Calculated properties

We ran DFT (r2SCAN) on ScIn2CrS6 (R3) and found that its highest spin magnetic moment among all atomic sites is 2.864 μ_B.
When a (110) film of TiVCoAl (about 8 Å thick) is calculated with DFT (r2SCAN), the highest spin magnetic moment among all atomic sites is 2.319 μ_B.
We ran DFT (r2SCAN) on a neutral Ni-on-Mg antisite (site 1 of 3) in Mg5Ni3O8 (R-3m) (32-atom cell) and found that its highest spin magnetic moment among all atomic sites is 1.644 μ_B.
When intermetallic HoAu2 (I4/mmm, no. 139) is calculated with HISS, the highest spin magnetic moment among all atomic sites is 4.032 μ_B. Experimentally, it has an ordered moment of 6.4 μB (for Ho, neutron powder diffraction).
We ran hybrid DFT (HSE06) on Cu3FeSe4 (P-43m) and found that its highest spin magnetic moment among all atomic sites is 3.457 μ_B.
We ran r2SCAN+D3(BJ)-ATM on In8Al15GeAs20Sb4 (P3m1, no. 156) (remark: doubtful: the moment doesn't fit the electron count, so bands are partly filled on this k-mesh) and found that its highest spin magnetic moment among all atomic sites is 0.098 μ_B.
When a Se_As center in K4Na2AsBi (P-6m2, no. 187) (1 in every 4 substituted) is calculated with hybrid DFT (HSE06), the highest spin magnetic moment among all atomic sites is 0.011 μ_B.
When Pu4O4ICl3 (I4mm, no. 107) is calculated with DFT (r2SCAN), the highest spin magnetic moment among all atomic sites is 4.451 μ_B.
When a (10-10) film of LiTl2TiCl6 (about 12 Å thick (on the ordered crystal's own axes), with F for the outermost Cl) is calculated with DFT (r2SCAN) (remark: doubtful: the result may have an error that comes from the set-up or the analysis), the highest spin magnetic moment among all atomic sites is 0.708 μ_B.
When a 2D slab of TiCl3 (titanium chloride) (C2/c, no. 15) (1-layer) is calculated with r2SCAN+D3(BJ), the highest spin magnetic moment among all atomic sites is 0.878 μ_B.
We ran LDA+U on CrAuF6 (R-3) and found that its highest spin magnetic moment among all atomic sites is 2.615 μ_B.
We ran hybrid DFT (HSE06) on intermetallic TaFePt14 (P4/mmm, no. 123) and found that its highest spin magnetic moment among all atomic sites is 3.846 μ_B.
When a N_O center (site 4 of 4) in hexagonal GdInO3 (1 in every 18 substituted) is calculated with DFT-PBEsol, the highest spin magnetic moment among all atomic sites is 6.875 μ_B.
When Ta substituting for Th in Rb2Li2ThO4 (C2/m) (25% Ta) is calculated with DSH, the highest spin magnetic moment among all atomic sites is 0.313 μ_B.
We ran DFT-PBEsol on the (10-10) facet of KFeMo2O8 (potassium iron molybdenum oxide) (P-3m1, no. 164) (t_film = 14.8 Å) (remark: doubtful: two programs disagree under PBEsol) and found that its highest spin magnetic moment among all atomic sites is 3.874 μ_B.
We ran DFT (r2SCAN) on a Pt_Ir center in Ca2IrNiO6 (calcium iridium nickel oxide) (C2/m, no. 12) (1 in every 4 substituted) and found that its highest spin magnetic moment among all atomic sites is 1.738 μ_B.
When pseudobrookite-type FeTi2O5 is calculated with LDA+U, the highest spin magnetic moment among all atomic sites is 3.695 μ_B.
When CsMnTe2 (P-1) is calculated with r2SCAN+rVV10, the highest spin magnetic moment among all atomic sites is 4.051 μ_B.
We ran HISS on a 2D slab of NiV2F12 (nickel vanadium fluoride) (P-1, no. 2) (2-layer-thick film) and found that its highest spin magnetic moment among all atomic sites is 1.812 μ_B.
We ran DFT (r2SCAN) on KAgReCl6 (potassium silver rhenium chloride) (P312, no. 149) and found that its highest spin magnetic moment among all atomic sites is 2.466 μ_B.
When the (111) facet of K2VBr6 (potassium vanadium bromide) (Fm-3m, no. 225) (t_film = 5.9 Å) is calculated with HISS, the highest spin magnetic moment among all atomic sites is 1.110 μ_B.
When a S_O center (site 2 of 2) in CrO2 (chromium oxide) (Pnma, no. 62) (doped with 12.5% sulfur) is calculated with hybrid DFT (HSE06), the highest spin magnetic moment among all atomic sites is 2.585 μ_B.
We ran hybrid DFT (HSE06) on wolframite NiWO4 (remark: not the ground state) and found that its highest spin magnetic moment among all atomic sites is 1.757 μ_B. When NiWO4 (P2/c) is measured, the ordered moment is 2.25 μB (single crystal, for Ni, single-crystal neutron diffraction).
When the (100) facet of orthorhombic BiMnO3 (t_film = 8.4 Å) is calculated with DFT-PBEsol, the highest spin magnetic moment among all atomic sites is 3.343 μ_B.